Calculated properties

Q: What does PBE+D3 give for calciotantite (CaTa4O11)?
A: The formation energy per atom is -3.0 eV atom⁻¹.

Q: What does PBE+D3 give for KFeO2 (Pbca)?
A: The formation energy per atom is -1.6 eV atom⁻¹.
In the lab, it shows a formation enthalpy of -691 kJ/mol (298 K, thermochemical tables).

Q: What does MS2 give for cubic Tl2O3?
A: The formation energy per atom is -0.7 eV atom⁻¹.
As measured, Tl2O3 (Ia-3) has a formation enthalpy of -93.3 kcal/mol, or -0.809 eV/atom (298 K).

Q: What does BEEF-vdW give for gamma-Ge3N4 (Fd-3m, #227)?
A: The formation energy per atom is 0.2 eV atom⁻¹.
Experimentally, Ge3N4 (phase not stated) has a formation enthalpy of -15.1 kcal/mol (298 K).